{"formula": "Ba2HfO4", "sg": "I4/mmm", "xc": "r2SCAN meta-GGA", "V/N [Å3/atom]": 16.6}
{"formula": "Hg2MgSTe2", "sg": "I-4m2", "case": "(110) plane strained biaxially by +1%", "xc": "DFT (PBEsol)", "V/N [Å3/atom]": 31.1}
{"formula": "PuMn2", "sg": "P63/mmc", "xc": "DFT (PBEsol)", "V/N [Å3/atom]": 14.3, "experiment": "PuMn2 (Fd-3m): volume = 16.14 Å³/atom (diffraction)"}
{"formula": "ordered KPbAs0.5Sb0.25P0.25", "sg": "Cm", "xc": "DFT (PBEsol)", "V/N [Å3/atom]": 33.1}
{"formula": "Hf4Ru3Co", "sg": "Pmmm", "case": "(001) plane strained biaxially by +1%", "xc": "PET-OMat-S (machine-learned potential)", "V/N [Å3/atom]": 17.0}
{"formula": "Mn5CoSi6", "sg": "Immm", "xc": "HSE06 hybrid DFT", "remark": "not the ground state; doubtful", "V/N [Å3/atom]": 14.0}
{"formula": "Mg4Pt2PdAg", "sg": "R-3m", "xc": "r2SCAN meta-GGA", "V/N [Å3/atom]": 16.1}
{"formula": "RuCoPt2Al6", "sg": "P3m1", "xc": "r2SCAN meta-GGA", "V/N [Å3/atom]": 15.1}
{"formula": "orthorhombic lanthanum manganite", "xc": "DFT (PBEsol)", "V/N [Å3/atom]": 11.7, "experiment": "volume = 12.24 Å³/atom (298 K, diffraction)"}
{"formula": "Au5AgSb", "sg": "P4/mmm", "case": "(100) plane strained biaxially by -4.5%", "xc": "SCAN+rVV10", "V/N [Å3/atom]": 18.5}
{"formula": "ordered In0.625Ga0.375As", "sg": "C2/m", "xc": "DFT (PBEsol)", "V/N [Å3/atom]": 21.1}
{"formula": "Y3RuTl3Ge2", "sg": "P-62m", "xc": "DFT (PBEsol)", "V/N [Å3/atom]": 22.1}
{"formula": "ordered Mg0.875Cd0.125", "sg": "P-6m2", "xc": "OFR2", "V/N [Å3/atom]": 21.4}
{"formula": "HfTi3MoS10", "sg": "P3m1", "xc": "rev-vdW-DF2", "V/N [Å3/atom]": 19.0}
{"formula": "Sn2SbTeSe3", "sg": "C2", "xc": "DFT (PBEsol)", "V/N [Å3/atom]": 28.9}
{"formula": "Co2Ga3", "sg": "P-3m1", "xc": "r2SCAN meta-GGA", "V/N [Å3/atom]": 13.3}